| crystal | symmetry | system | theory | remark | ω_max(Γ) [cm-1] | measured |
|---|---|---|---|---|---|---|
| monoclinic Ga₄Al₂N₄SbP | Cm | +1.5% biaxial strain in the (100) plane | GGA-PBEsol | without LO-TO splitting | 624 | - |
| cubic K₂NaCuF₆ | Fm-3m | - | SevenNet-0 (machine-learned potential) | without LO-TO splitting | 459 | - |
| monoclinic Pt₂CuAl₅ | Pm | - | MACE-MPA-0 (machine-learned potential) | doubtful: it relaxed to a cell whose proportions differ from the given one's by over 8%; without LO-TO splitting | 377 | - |
| D03 Cu₃Al | - | +1% uniaxial strain along [001] | HSE | without LO-TO splitting | 281 | - |
| orthorhombic silver aluminium oxide | - | +3% uniaxial strain along [001] | GGA-PBEsol | without LO-TO splitting | 822 | unstrained AgAlO2 (3-layer polytype, R-3m): highest zone-centre phonon = 711 cm⁻¹ (powder, Raman) |
| tetragonal Y₃Co₂Ga | P4/mmm | -1.5% biaxial strain in the (001) plane | r²SCAN | without LO-TO splitting | 188 | - |
| A15 V₃Sn | - | +1% biaxial strain in the (001) plane | LDA | without LO-TO splitting | 276 | - |
| Li2GaBS4 | I-4 | - | MACE-MPA-0+D3(BJ) (machine-learned potential) | without LO-TO splitting | 611 | - |
| rhombohedral CoNiGeSi₃ | R3m | -0.8% uniaxial strain along [0001] | SevenNet-l3i5 (machine-learned potential) | without LO-TO splitting | 369 | - |
| BaSr2Bi2 | P-3m1 | - | GGA-PBEsol | without LO-TO splitting | 113 | - |
| LaAu2Si2 | I4/mmm | - | GGA-PBEsol | without LO-TO splitting | 427 | - |
| trigonal SrCaAu₂Ga₂ | P-3m1 | -0.75% uniaxial strain along [1-100] | GGA-PBEsol | without LO-TO splitting | 211 | - |
| hexagonal MoNiAl | P-6m2 | - | EAM (force field) | without LO-TO splitting | 280 | - |
| trigonal VInSbF₆ | P3 | - | r²SCAN | without LO-TO splitting | 481 | - |
| rhombohedral BaPdAu₂ | R-3m | - | HSE | without LO-TO splitting | 164 | - |
| rhombohedral trinickel carbide | - | +1.2% biaxial strain in the (0001) plane | GGA-PBEsol | without LO-TO splitting | 700 | - |